Relaxed structures from a DFT study of Cr on Sb's site in Sb2S3 (Pnma)

They can include metastable forms and reference structures, such as a clean host or a free molecule. Learned potentials proposed many of the starting structures, and made any amorphous part.

A periodic cell (CrS36Sb23, atomic moments summing to 2.6 μB), relaxed in r2SCAN+rVV10 with forces of up to 0.12 eV/Å left:
60
Lattice="0 0 -11.2231 0 -11.4668 0 -11.522 0 0" pbc="T T T"
Sb -3.91 -10.264 -11.216
Sb -11.515 -10.225 -11.219
Sb -5.76 -6.884 -10.428
Sb -9.615 -6.779 -10.363
Sb -1.907 -6.775 -10.363
S -5.79 -1.459 -10.194
S -9.63 -1.443 -10.207
S -1.952 -1.449 -10.204
S -5.762 -9.143 -9.436
S -9.812 -8.973 -9.178
S -1.703 -8.973 -9.177
Sb -3.852 -2.555 -8.938
Sb -7.72 -2.55 -8.94
Sb -0.021 -2.53 -8.946
S -11.516 -6.052 -8.676
S -7.671 -6.207 -8.615
S -3.85 -6.204 -8.622
Cr -11.515 -8.072 -7.617
S -7.701 -0.546 -7.399
S -3.854 -0.549 -7.399
S -0.014 -0.52 -7.399
Sb -7.78 -8.304 -7.202
Sb -3.716 -8.293 -7.199
S -9.611 -3.47 -6.667
S -5.769 -3.475 -6.652
S -1.924 -3.472 -6.671
S -1.681 -7.413 -6.056
S -9.823 -7.455 -6.041
S -5.744 -7.247 -5.83
Sb -9.629 -1.22 -5.657
Sb -5.778 -1.21 -5.668
Sb -1.923 -1.223 -5.663
Sb -7.678 -4.61 -4.92
Sb -3.843 -4.605 -4.916
Sb -0.002 -4.649 -4.932
S -7.673 -10.055 -4.497
S -3.874 -10.06 -4.505
S -0.012 -10.209 -4.429
S -0.008 -2.369 -3.932
S -7.693 -2.346 -3.917
S -3.849 -2.342 -3.917
Sb -5.772 -8.765 -3.483
Sb -1.884 -8.961 -3.327
Sb -9.66 -8.95 -3.322
S -9.602 -5.261 -3.163
S -1.918 -5.255 -3.161
S -5.761 -5.206 -3.147
S -9.58 -10.911 -1.702
S -5.753 -10.879 -1.678
S -1.948 -10.901 -1.687
Sb -9.593 -3.229 -1.662
Sb -1.91 -3.226 -1.652
Sb -5.753 -3.203 -1.602
S -11.52 -7.963 -0.942
S -7.733 -7.975 -0.881
S -3.784 -7.969 -0.852
S -11.51 -4.293 -0.377
S -7.677 -4.312 -0.354
S -3.822 -4.314 -0.353
Sb -7.604 -10.266 -0.016

A periodic cell (CrS36Sb23, charge +2, atomic moments summing to 1.1 μB), relaxed in r2SCAN+rVV10 with forces of up to 0.17 eV/Å left:
60
Lattice="0 0 -11.2231 0 -11.4668 0 -11.522 0 0" pbc="T T T"
Sb -7.597 -10.325 -11.19
Sb -3.921 -10.303 -11.177
Sb -9.478 -6.856 -10.496
Sb -2.038 -6.84 -10.481
Sb -5.746 -6.849 -10.329
S -5.792 -1.475 -10.175
S -9.629 -1.42 -10.197
S -1.963 -1.427 -10.202
S -5.76 -9.141 -9.393
S -9.87 -8.929 -9.143
S -1.637 -8.925 -9.134
Sb -7.724 -2.541 -8.906
Sb -3.856 -2.543 -8.905
Sb -0.034 -2.485 -8.95
S -11.477 -5.968 -8.733
S -7.688 -6.248 -8.621
S -3.835 -6.227 -8.618
Cr -11.511 -7.825 -7.715
S -7.704 -0.535 -7.377
S -3.849 -0.534 -7.381
S -0.019 -0.5 -7.38
Sb -7.827 -8.399 -7.259
Sb -3.663 -8.368 -7.238
S -9.602 -3.461 -6.642
S -5.769 -3.474 -6.647
S -1.934 -3.463 -6.649
S -9.887 -7.54 -6.09
S -1.638 -7.414 -6.113
S -5.748 -7.27 -5.914
Sb -9.623 -1.202 -5.652
Sb -1.932 -1.213 -5.663
Sb -5.78 -1.219 -5.629
Sb -7.693 -4.598 -4.929
Sb -3.831 -4.598 -4.908
Sb -0.003 -4.64 -4.87
S -7.683 -10.043 -4.519
S -3.862 -10.043 -4.53
S -0.006 -10.206 -4.385
S -7.677 -2.353 -3.897
S -3.873 -2.352 -3.876
S -0.01 -2.364 -3.893
Sb -5.77 -8.638 -3.708
Sb -9.656 -8.959 -3.285
Sb -1.883 -8.954 -3.314
S -5.766 -5.267 -3.164
S -9.605 -5.256 -3.15
S -1.915 -5.262 -3.143
S -9.554 -10.938 -1.697
S -1.978 -10.904 -1.693
S -5.753 -10.806 -1.618
Sb -5.748 -3.306 -1.62
Sb -9.606 -3.219 -1.646
Sb -1.899 -3.221 -1.643
S -11.517 -7.984 -0.955
S -7.738 -7.974 -0.835
S -3.777 -7.95 -0.824
S -11.505 -4.277 -0.372
S -3.784 -4.356 -0.331
S -7.719 -4.345 -0.32
Sb -0.002 -10.287 -0.045

A periodic cell (CrS36Sb23, charge +2, atomic moments summing to 1.2 μB), relaxed in r2SCAN+rVV10 with forces of up to 0.12 eV/Å left:
60
Lattice="0 0 -11.2231 0 -11.4668 0 -11.522 0 0" pbc="T T T"
Sb -3.437 -10.264 -11.182
Sb -5.46 -6.93 -10.497
Sb -9.251 -6.826 -10.538
Sb -1.62 -6.824 -10.528
S -6.067 -1.389 -10.189
S -2.169 -1.436 -10.159
S -9.867 -1.359 -10.124
S -9.594 -9.255 -9.737
S -1.473 -9.219 -9.722
S -5.649 -9.206 -9.499
Sb -7.94 -2.493 -8.89
Sb -4.115 -2.474 -8.905
Sb -0.229 -2.533 -8.93
S -11.323 -6.249 -8.75
S -3.611 -6.358 -8.709
S -7.56 -6.307 -8.712
S -4.055 -0.48 -7.379
S -7.879 -0.504 -7.327
S -0.242 -0.523 -7.332
Sb -7.56 -8.353 -7.181
Sb -11.363 -8.256 -7.185
Sb -3.698 -8.346 -7.175
S -5.937 -3.461 -6.579
S -2.19 -3.468 -6.58
S -9.804 -3.436 -6.603
S -5.634 -7.28 -5.965
S -9.454 -7.195 -5.907
S -1.787 -7.246 -5.892
Sb -2.133 -1.169 -5.7
Sb -9.832 -1.189 -5.565
Sb -6.029 -1.182 -5.615
Sb -7.924 -4.551 -4.889
Sb -4.059 -4.58 -4.821
Sb -0.21 -4.567 -4.812
S -11.373 -10.025 -4.544
S -7.557 -10.029 -4.532
S -3.65 -10.067 -4.415
S -7.868 -2.291 -3.871
S -0.199 -2.282 -3.863
S -4.136 -2.376 -3.693
Sb -9.451 -8.878 -3.34
Sb -1.724 -8.918 -3.263
Sb -5.607 -8.956 -3.222
S -6.003 -5.338 -3.112
S -9.792 -5.179 -3.106
S -2.071 -5.198 -3.071
S -5.663 -10.96 -1.725
Sb -5.884 -3.306 -1.714
S -9.605 -10.768 -1.573
Sb -2.093 -3.14 -1.6
S -1.441 -10.786 -1.532
Sb -9.778 -3.187 -1.542
S -11.258 -7.785 -1.059
S -3.69 -8.011 -1.011
S -7.49 -7.929 -1.016
S -3.987 -4.251 -0.32
S -0.176 -4.212 -0.27
S -7.998 -4.39 -0.225
Cr -11.207 -9.823 -0.116
Sb -7.461 -10.212 -0.034

A periodic cell (CrS36Sb23, charge +1, atomic moments summing to 1.9 μB), relaxed in r2SCAN+rVV10:
60
Lattice="0 0 -11.2231 0 -11.4668 0 -11.522 0 0" pbc="T T T"
Sb -3.569 -10.316 -11.201
Sb -1.756 -6.904 -10.592
Sb -5.617 -6.964 -10.457
Sb -9.48 -6.893 -10.52
S -9.731 -1.388 -10.167
S -5.884 -1.431 -10.165
S -2.04 -1.453 -10.145
S -9.689 -9.277 -9.731
S -1.571 -9.269 -9.739
S -5.694 -9.235 -9.472
Sb -7.802 -2.517 -8.921
Sb -3.957 -2.545 -8.889
Sb -0.094 -2.531 -8.901
S -11.417 -6.296 -8.759
S -3.697 -6.385 -8.734
S -7.637 -6.344 -8.719
S -7.77 -0.532 -7.359
S -3.934 -0.537 -7.368
S -0.089 -0.537 -7.348
Sb -3.74 -8.356 -7.166
Sb -11.42 -8.276 -7.168
Sb -7.601 -8.347 -7.175
S -5.844 -3.464 -6.601
S -2.006 -3.46 -6.604
S -9.684 -3.449 -6.588
S -5.665 -7.282 -5.955
S -9.504 -7.192 -5.919
S -1.83 -7.204 -5.93
Sb -9.703 -1.176 -5.612
Sb -5.87 -1.196 -5.622
Sb -2.035 -1.192 -5.621
Sb -7.77 -4.569 -4.845
Sb -3.916 -4.579 -4.839
Sb -0.078 -4.567 -4.825
S -7.626 -10.051 -4.515
S -3.724 -10.097 -4.458
S -11.443 -10.033 -4.532
S -7.741 -2.31 -3.855
S -3.933 -2.321 -3.855
S -0.083 -2.299 -3.851
Sb -9.525 -8.898 -3.301
Sb -1.816 -8.939 -3.26
Sb -5.68 -8.988 -3.239
S -5.832 -5.252 -3.094
S -9.665 -5.186 -3.085
S -1.985 -5.208 -3.079
S -5.697 -10.993 -1.744
S -9.683 -10.817 -1.611
S -1.567 -10.847 -1.568
Sb -9.652 -3.162 -1.571
Sb -5.813 -3.246 -1.574
Sb -1.988 -3.181 -1.571
S -11.399 -7.872 -1.11
S -3.752 -8.056 -1.002
S -7.563 -8.005 -1.045
S -7.755 -4.305 -0.292
S -3.883 -4.311 -0.287
S -0.05 -4.24 -0.297
Cr -11.338 -9.929 -0.137
Sb -7.567 -10.261 -0.049

A periodic cell (CrS36Sb23, charge -3, atomic moments summing to 3.3 μB), relaxed in r2SCAN+rVV10 with forces of up to 0.12 eV/Å left:
60
Lattice="0 0 -11.2231 0 -11.4668 0 -11.522 0 0" pbc="T T T"
Sb -7.92 -10.267 -11.187
Sb -1.828 -6.938 -10.714
Sb -9.706 -6.715 -10.719
Sb -5.78 -6.924 -10.409
S -9.583 -1.436 -10.16
S -5.736 -1.441 -10.135
S -1.999 -1.441 -10.085
S -9.796 -9.213 -9.761
S -1.732 -9.226 -9.735
S -5.793 -9.189 -9.454
Sb -7.735 -2.658 -8.909
S -11.508 -6.29 -8.801
Sb -11.452 -2.653 -8.825
S -7.718 -6.293 -8.73
S -3.831 -6.327 -8.742
Sb -3.841 -2.661 -8.66
S -7.654 -0.543 -7.466
S -0.008 -0.519 -7.457
S -3.869 -0.533 -7.418
Sb -11.479 -8.291 -7.27
Sb -7.705 -8.318 -7.287
Sb -3.828 -8.344 -7.282
S -9.616 -3.426 -6.788
S -1.894 -3.424 -6.771
S -5.784 -3.453 -6.692
S -5.756 -7.359 -5.98
S -9.593 -7.214 -5.957
S -1.884 -7.245 -6.009
Sb -9.602 -1.219 -5.706
Sb -1.901 -1.212 -5.65
Sb -5.802 -1.217 -5.645
Sb -3.813 -4.703 -4.731
Sb -7.594 -4.621 -4.71
Sb -0.03 -4.629 -4.657
S -3.805 -10.087 -4.576
S -0.017 -10.059 -4.57
S -7.735 -10.1 -4.51
S -7.687 -2.281 -3.96
S -3.818 -2.318 -4.041
S -0.005 -2.257 -3.979
Sb -9.638 -8.97 -3.252
Sb -5.78 -9.019 -3.29
Sb -1.926 -8.957 -3.326
S -5.716 -5.201 -3.118
S -1.94 -5.167 -3.081
S -9.589 -5.186 -3.04
S -5.709 -10.994 -1.782
S -1.775 -10.885 -1.651
S -9.802 -10.91 -1.647
Sb -9.564 -3.174 -1.262
S -0.006 -7.68 -1.22
Sb -5.311 -2.602 -1.154
S -7.678 -8.065 -1.088
Sb -2.371 -2.6 -1.1
S -3.849 -8.055 -1.049
Cr -0.018 -9.991 -0.154
S -3.851 -4.398 -0.2
S -7.727 -4.345 -0.199
Sb -3.782 -10.339 -0.071
S -11.361 -4.32 -0.096

A periodic cell (CrS36Sb23, charge -1, atomic moments summing to 3.1 μB), relaxed in r2SCAN+rVV10 with forces of up to 0.13 eV/Å left:
60
Lattice="0 0 -11.2231 0 -11.4668 0 -11.522 0 0" pbc="T T T"
Sb -1.698 -6.993 -10.621
Sb -9.499 -6.905 -10.602
S -10.438 -0.82 -10.583
Sb -5.6 -6.977 -10.456
S -5.868 -1.5 -10.064
S -2.217 -1.465 -10.108
S -1.567 -9.348 -9.737
S -9.642 -9.227 -9.726
S -5.661 -9.228 -9.454
Sb -0.089 -2.292 -9.07
Sb -7.798 -2.581 -8.876
S -3.658 -6.397 -8.755
S -11.418 -6.289 -8.804
S -7.604 -6.315 -8.767
Sb -4.001 -2.665 -8.846
Sb -7.58 -8.313 -7.253
S -7.798 -0.583 -7.32
S -3.94 -0.627 -7.293
S -0.108 -0.479 -7.278
Sb -3.717 -8.353 -7.195
Sb -11.413 -8.261 -7.19
S -9.688 -3.493 -6.483
S -5.867 -3.497 -6.51
S -1.973 -3.493 -6.526
S -5.638 -7.277 -5.981
S -9.49 -7.147 -5.98
S -1.81 -7.183 -5.94
Sb -9.707 -1.19 -5.579
Sb -2.036 -1.217 -5.574
Sb -5.865 -1.224 -5.547
Sb -7.82 -4.572 -4.778
Sb -3.952 -4.59 -4.784
Sb -0.116 -4.563 -4.803
S -11.411 -9.963 -4.561
S -7.636 -10.032 -4.553
S -3.687 -10.105 -4.49
S -7.756 -2.315 -3.77
S -3.937 -2.319 -3.805
S -0.089 -2.32 -3.756
Sb -9.504 -8.837 -3.306
Sb -5.662 -9.04 -3.248
Sb -1.791 -8.959 -3.207
S -9.681 -5.187 -3.015
S -5.823 -5.248 -3.018
S -2.013 -5.212 -3.018
S -5.673 -11.038 -1.779
S -9.635 -10.791 -1.734
S -1.568 -10.922 -1.602
Sb -9.697 -3.11 -1.585
Sb -5.824 -3.224 -1.513
Sb -2.006 -3.179 -1.529
S -11.396 -7.948 -1.103
S -7.532 -8.062 -1.037
S -3.743 -8.102 -1.037
S -7.772 -4.244 -0.263
S -0.056 -4.221 -0.256
S -3.895 -4.325 -0.228
Sb -7.659 -10.335 -0.056
Cr -11.314 -10.094 -0.099
Sb -3.587 -10.357 -0.011

A periodic cell (CrS36Sb23, atomic moments summing to 2.6 μB), relaxed in r2SCAN+rVV10 with forces of up to 0.17 eV/Å left:
60
Lattice="0 0 -11.2231 0 -11.4668 0 -11.522 0 0" pbc="T T T"
Sb -3.567 -10.364 -11.215
Sb -1.683 -7.022 -10.597
Sb -9.473 -6.923 -10.603
Sb -5.578 -6.995 -10.463
S -10.325 -0.915 -10.511
S -2.172 -1.48 -10.147
S -5.831 -1.53 -10.037
S -1.539 -9.37 -9.71
S -9.605 -9.235 -9.701
S -5.638 -9.235 -9.446
Sb -0.098 -2.326 -9.034
Sb -3.939 -2.681 -8.851
S -3.632 -6.411 -8.761
S -11.397 -6.283 -8.801
S -7.584 -6.296 -8.779
Sb -7.673 -2.508 -8.633
S -3.933 -0.607 -7.341
S -0.147 -0.486 -7.293
S -7.892 -0.427 -7.336
Sb -3.702 -8.362 -7.192
Sb -7.563 -8.284 -7.249
Sb -11.394 -8.246 -7.189
S -6.071 -3.364 -6.802
S -9.723 -3.462 -6.494
S -1.997 -3.499 -6.545
S -5.617 -7.279 -5.978
S -9.472 -7.142 -5.959
S -1.799 -7.197 -5.926
Sb -2.084 -1.203 -5.605
Sb -5.903 -1.143 -5.602
Sb -9.794 -1.166 -5.522
Sb -0.116 -4.538 -4.886
Sb -7.871 -4.577 -4.75
Sb -3.907 -4.642 -4.706
S -11.391 -9.996 -4.556
S -3.679 -10.136 -4.481
S -7.609 -10.048 -4.546
S -4.061 -2.311 -3.94
S -7.757 -2.286 -3.815
S -0.126 -2.31 -3.796
Sb -9.493 -8.875 -3.281
Sb -5.642 -9.056 -3.24
Sb -1.771 -9.006 -3.187
S -2.072 -5.196 -3.057
S -9.692 -5.175 -3.047
S -5.851 -5.246 -3.003
S -5.65 -11.053 -1.76
S -9.605 -10.828 -1.701
S -1.53 -10.949 -1.566
Sb -9.719 -3.077 -1.595
Sb -5.871 -3.218 -1.499
Sb -2.053 -3.139 -1.491
S -11.368 -8.018 -1.082
S -7.516 -8.075 -1.03
S -3.715 -8.118 -1.026
S -7.828 -4.195 -0.256
S -0.115 -4.24 -0.345
S -3.908 -4.326 -0.233
Sb -7.616 -10.344 -0.041
Cr -11.265 -10.134 -0.046

A periodic cell (CrS72Sb47, charge +1, atomic moments summing to 1.9 μB), relaxed in r2SCAN+rVV10 with forces of up to 0.11 eV/Å left:
120
Lattice="0 11.4668 -11.2231 0 -11.4668 -11.2231 -11.522 0 -11.2231" pbc="T T T"
S -11.521 -0.515 -29.813
Sb -9.596 -1.174 -28.077
Sb -11.519 -4.558 -27.312
S -7.694 1.462 -27.006
S -11.52 -2.296 -26.319
S -7.665 -2.301 -26.327
Sb -9.608 2.544 -25.708
S -9.593 -5.196 -25.563
S -9.598 6.261 -25.544
S -9.591 0.525 -24.196
S -5.741 0.505 -24.218
Sb -9.597 -3.167 -24.043
Sb -5.764 -3.228 -24.039
S -11.517 -7.824 -23.639
S -11.519 3.44 -23.415
S -7.647 3.433 -23.442
S -7.702 -4.301 -22.766
S -11.511 -4.239 -22.767
S -11.517 7.187 -22.757
S -7.686 7.174 -22.753
Cr -11.512 -9.835 -22.663
Sb -11.516 1.158 -22.456
Sb -7.602 1.158 -22.46
Sb -3.678 1.185 -22.472
Sb -9.619 -6.916 -21.73
Sb -5.733 4.546 -21.69
Sb -9.588 4.554 -21.673
S -9.59 -1.43 -21.402
S -5.756 -1.441 -21.406
S -1.908 -1.412 -21.403
S -9.606 10.05 -21.404
S -9.855 -9.28 -20.983
S -1.675 2.23 -21.011
S -9.574 2.3 -20.672
S -5.705 2.288 -20.696
Sb -11.509 -2.538 -20.156
Sb -7.67 -2.54 -20.14
Sb -3.826 -2.523 -20.143
Sb -7.68 8.935 -20.144
Sb -11.516 8.953 -20.14
S -11.514 -6.28 -19.971
S -7.806 -6.337 -19.975
S -3.746 5.138 -19.965
S -3.868 -6.25 -19.933
S -11.516 5.221 -19.931
S -7.641 5.208 -19.932
S -11.513 -0.518 -18.617
S -7.676 -0.518 -18.616
S -3.835 -0.516 -18.606
S -7.682 10.944 -18.604
Sb -7.656 3.159 -18.475
Sb -11.506 3.18 -18.433
Sb -3.793 3.153 -18.361
Sb -7.728 -8.335 -18.349
Sb -0.002 3.208 -18.341
S -5.758 -3.442 -17.851
S -5.753 8.031 -17.852
S -9.594 -3.442 -17.843
S -1.921 -3.445 -17.838
S -9.596 8.024 -17.836
S -5.834 -7.206 -17.207
S -1.928 -7.202 -17.153
S -5.695 4.244 -17.183
S -9.566 4.267 -17.171
S -9.627 -7.157 -17.117
S -1.89 4.318 -17.119
Sb -9.597 -1.176 -16.876
Sb -5.763 -1.181 -16.866
Sb -1.918 -1.176 -16.856
Sb -5.753 10.285 -16.858
Sb -7.679 -4.556 -16.071
Sb -3.827 -4.56 -16.088
Sb -11.519 -4.542 -16.066
Sb -7.693 6.904 -16.093
Sb -3.839 6.907 -16.076
S -11.504 1.427 -15.808
S -3.831 1.45 -15.774
S -0.007 1.451 -15.761
S -3.798 -10.056 -15.713
S -7.697 1.38 -15.731
S -11.516 -2.279 -15.087
S -7.669 -2.291 -15.088
S -3.846 -2.303 -15.093
S -3.846 9.173 -15.094
Sb -1.873 -8.922 -14.556
Sb -9.602 2.567 -14.569
Sb -5.749 -8.945 -14.472
Sb -5.778 2.51 -14.488
Sb -1.924 2.534 -14.482
S -5.758 -5.235 -14.332
S -1.918 -5.201 -14.338
S -5.756 6.227 -14.335
S -1.914 6.264 -14.321
S -5.779 0.504 -12.98
S -1.928 0.523 -12.962
S -9.822 0.654 -12.868
S -1.667 -10.814 -12.849
Sb -9.605 -3.184 -12.802
Sb -5.769 -3.219 -12.814
Sb -1.931 -3.172 -12.824
Sb -1.92 8.282 -12.8
S -3.817 -8.021 -12.276
S -7.703 3.445 -12.235
S -3.875 3.431 -12.197
S -3.82 -4.295 -11.544
S -3.833 7.175 -11.531
Sb -7.847 1.159 -11.255
Sb -3.917 1.152 -11.219
Sb -1.908 -6.858 -10.545
Sb -5.782 4.525 -10.479
Sb -1.922 4.558 -10.455
S -5.761 -1.446 -10.175
S -1.916 -1.434 -10.176
S -5.8 2.284 -9.45
S -1.936 2.306 -9.442
Sb -3.83 -2.538 -8.912
S -3.837 -0.514 -7.391
Sb -3.85 3.168 -7.266
S -1.913 -3.44 -6.622
Sb -1.913 -1.175 -5.655

A periodic cell (CrS72Sb47, charge +2, atomic moments summing to 1.2 μB), relaxed in r2SCAN+rVV10:
120
Lattice="0 11.4668 -11.2231 0 -11.4668 -11.2231 -11.522 0 -11.2231" pbc="T T T"
Sb -11.521 3.207 -29.562
Sb -9.605 -1.169 -28.095
S -7.703 1.482 -27.03
S -7.666 -2.292 -26.337
Sb -9.617 2.559 -25.716
S -9.599 -5.189 -25.583
S -9.598 6.255 -25.544
S -9.591 0.537 -24.211
S -5.759 0.515 -24.231
Sb -9.602 -3.158 -24.06
Sb -5.763 -3.226 -24.053
S -11.52 -7.829 -23.749
S -7.661 3.44 -23.433
S -7.713 -4.294 -22.78
S -11.519 7.194 -22.759
S -7.677 7.168 -22.761
Sb -7.622 1.146 -22.465
Sb -3.693 1.188 -22.491
Sb -5.769 4.525 -21.75
Sb -9.598 -6.86 -21.709
Sb -9.611 4.563 -21.675
S -9.595 -1.427 -21.421
S -5.761 -1.437 -21.428
S -1.921 -1.411 -21.418
S -9.6 10.062 -21.423
S -9.879 -9.253 -21.062
S -1.65 2.222 -21.066
S -9.589 2.304 -20.677
S -5.705 2.288 -20.712
Sb -11.512 -2.537 -20.179
Sb -7.673 -2.54 -20.166
Sb -3.833 -2.532 -20.172
Sb -7.679 8.949 -20.163
Sb -11.518 8.961 -20.165
S -7.811 -6.329 -19.992
S -3.728 5.137 -19.993
S -3.859 -6.251 -19.935
S -7.656 5.203 -19.946
S -11.508 -0.519 -18.63
S -7.683 -0.521 -18.636
S -3.853 -0.524 -18.623
S -0.007 -0.511 -18.605
S -7.68 10.952 -18.614
Sb -7.641 3.153 -18.506
Sb -3.777 3.132 -18.351
Sb -11.517 3.163 -18.438
Sb -7.745 -8.337 -18.347
S -9.596 -3.45 -17.853
S -5.776 -3.445 -17.864
S -1.931 -3.446 -17.861
S -5.75 8.038 -17.851
S -9.595 8.026 -17.85
S -5.851 -7.188 -17.235
S -9.568 4.246 -17.161
S -5.673 4.266 -17.234
S -1.949 -7.231 -17.137
S -9.638 -7.137 -17.128
S -1.882 4.332 -17.137
Sb -9.59 -1.187 -16.897
Sb -5.766 -1.185 -16.884
Sb -1.928 -1.181 -16.874
Sb -5.76 10.295 -16.861
Sb -7.679 -4.556 -16.076
Sb -3.831 -4.557 -16.109
Sb -0.003 -4.557 -16.11
Sb -11.52 -4.539 -16.061
Sb -7.693 6.917 -16.113
Sb -3.841 6.919 -16.076
S -11.515 1.439 -15.837
S -3.82 1.469 -15.805
S -0.006 1.473 -15.781
S -3.826 -10.046 -15.733
S -7.695 1.406 -15.73
S -11.511 -2.277 -15.081
S -7.663 -2.296 -15.082
S -3.862 -2.296 -15.118
S -0.009 -2.293 -15.116
S -3.845 9.184 -15.09
Sb -1.898 -8.905 -14.611
Sb -9.611 2.572 -14.613
Sb -5.768 -8.937 -14.478
Sb -5.759 2.531 -14.482
Sb -1.919 2.557 -14.497
S -1.929 -5.192 -14.357
S -5.757 -5.245 -14.342
S -5.758 6.228 -14.346
S -1.914 6.261 -14.322
S -5.768 0.513 -13.007
S -1.935 0.542 -12.984
S -1.669 -10.79 -12.879
S -9.846 0.685 -12.88
Sb -9.602 -3.193 -12.808
Sb -5.762 -3.238 -12.82
Sb -1.933 -3.164 -12.834
Sb -1.921 8.28 -12.81
S -3.835 -8.01 -12.283
S -7.678 3.46 -12.273
S -3.878 3.442 -12.21
S 0 3.45 -12.209
S -0.001 -4.227 -11.562
Cr -0.002 -9.772 -11.527
S -3.806 -4.307 -11.546
S -3.837 7.174 -11.543
Sb -7.827 1.182 -11.278
Sb -3.906 1.153 -11.238
Sb -0.001 1.174 -11.244
Sb -1.95 -6.851 -10.509
Sb -5.764 4.524 -10.53
Sb -1.917 4.581 -10.431
S -5.753 -1.434 -10.192
S -1.919 -1.424 -10.187
S -5.816 2.295 -9.48
S -1.941 2.311 -9.456
Sb -3.83 -2.525 -8.919
S -0.001 -6.27 -8.769
S -0.008 5.226 -8.688
S -3.828 -0.507 -7.388
Sb -3.881 3.16 -7.283
S -1.909 -3.442 -6.629
Sb -1.902 -1.183 -5.666

A periodic cell (CrS72Sb47, charge +3), relaxed in r2SCAN+rVV10:
120
Lattice="0 11.4668 -11.2231 0 -11.4668 -11.2231 -11.522 0 -11.2231" pbc="T T T"
S -11.465 -0.496 -29.814
Sb -11.4 3.174 -29.47
Sb -9.565 -1.183 -28.084
Sb -11.487 -4.563 -27.332
S -11.422 1.486 -26.97
S -7.629 1.497 -26.994
S -11.49 -2.313 -26.327
S -7.618 -2.323 -26.32
Sb -9.523 2.576 -25.667
S -9.561 -5.199 -25.584
S -9.548 6.269 -25.51
S -9.494 0.533 -24.187
S -5.683 0.494 -24.212
Sb -5.699 -3.262 -24.075
Sb -9.564 -3.178 -24.051
S -11.318 -7.803 -23.856
S -11.44 3.439 -23.384
S -7.551 3.419 -23.364
Cr -11.267 -9.596 -22.894
S -11.492 -4.24 -22.779
S -7.7 -4.315 -22.749
S -11.452 7.194 -22.706
S -7.629 7.167 -22.723
Sb -11.398 1.145 -22.461
Sb -7.457 1.093 -22.465
Sb -3.434 1.196 -22.453
Sb -5.581 4.508 -21.759
Sb -9.414 -6.723 -21.694
Sb -9.467 4.589 -21.589
S -5.726 -1.456 -21.425
S -9.57 -1.443 -21.407
S -1.881 -1.41 -21.41
S -9.523 10.083 -21.396
S -9.797 -9.217 -21.195
S -1.419 2.198 -21.119
S -9.529 2.315 -20.584
S -5.617 2.291 -20.634
Sb -11.486 -2.55 -20.171
Sb -3.789 -2.533 -20.165
Sb -7.636 8.947 -20.171
Sb -11.456 8.982 -20.166
Sb -7.635 -2.543 -20.146
S -7.675 -6.353 -19.959
S -3.564 5.106 -19.958
S -11.385 -6.282 -19.923
S -3.829 -6.328 -19.912
S -7.583 5.211 -19.871
S -11.452 5.206 -19.849
S -11.495 -0.532 -18.628
S -7.636 -0.515 -18.627
S -3.795 -0.52 -18.622
Sb -11.448 3.051 -18.591
Sb -7.439 3.07 -18.628
S -7.616 10.935 -18.578
Sb -3.607 3.076 -18.316
Sb -7.68 -8.389 -18.207
S -9.562 -3.447 -17.854
S -5.733 -3.442 -17.854
S -1.886 -3.449 -17.859
S -9.551 8.013 -17.843
S -5.688 8.004 -17.811
S -5.52 4.208 -17.255
S -5.784 -7.205 -17.174
S -9.509 4.154 -17.151
S -1.941 -7.325 -17.129
S -9.538 -7.119 -17.071
S -1.757 4.316 -17.086
Sb -9.546 -1.2 -16.875
Sb -5.718 -1.179 -16.884
Sb -1.887 -1.186 -16.871
Sb -5.725 10.267 -16.836
Sb -3.801 -4.554 -16.1
Sb -7.641 -4.54 -16.062
Sb -7.647 6.902 -16.119
Sb -3.794 6.909 -16.058
Sb -11.471 -4.537 -16.012
S -11.448 1.363 -15.847
S -7.58 1.406 -15.755
S -3.721 1.464 -15.769
S -3.743 -10.08 -15.676
S -11.47 -2.265 -15.07
S -7.632 -2.272 -15.096
S -3.811 -2.299 -15.108
Sb -9.53 2.742 -14.98
S -3.806 9.143 -15.02
Sb -1.807 -8.828 -14.769
Sb -5.662 2.603 -14.56
Sb -1.811 2.573 -14.451
Sb -5.661 -8.924 -14.409
S -1.891 -5.218 -14.352
S -5.724 -5.237 -14.33
S -5.721 6.186 -14.337
S -1.841 6.245 -14.286
S -1.831 0.52 -12.981
S -5.692 0.574 -13.006
S -1.472 -10.676 -12.813
Sb -9.546 -3.183 -12.758
Sb -5.714 -3.232 -12.803
Sb -1.901 -3.188 -12.841
S -9.861 0.792 -12.84
Sb -1.855 8.272 -12.789
S -7.588 3.623 -12.358
S -3.761 -8.003 -12.217
S -3.751 3.448 -12.19
S -3.785 -4.307 -11.531
S -3.782 7.167 -11.526
Sb -7.633 1.395 -11.37
Sb -3.776 1.138 -11.267
Sb -5.668 4.572 -10.534
Sb -1.751 -6.81 -10.402
Sb -1.827 4.55 -10.437
S -5.733 -1.401 -10.202
S -1.894 -1.439 -10.197
S -5.845 2.237 -9.615
S -1.858 2.294 -9.408
Sb -3.811 -2.513 -8.928
S -3.801 -0.513 -7.385
Sb -3.846 3.113 -7.217
S -1.889 -3.461 -6.613
Sb -1.87 -1.192 -5.684
